Calculated properties

| Crystal | Symmetry | Case | Theory | Calculated smallest direct gap [eV] | experiment |
|---|---|---|---|---|---|
| MoO3-II | P21/m | +0.5% uniaxial strain along [010] | HSE06@PBE | 4.230 | MoO3 (orthorhombic alpha-MoO3, Pnma): smallest direct gap = 3.2 eV (nanostructure, diffuse reflectance spectroscopy) |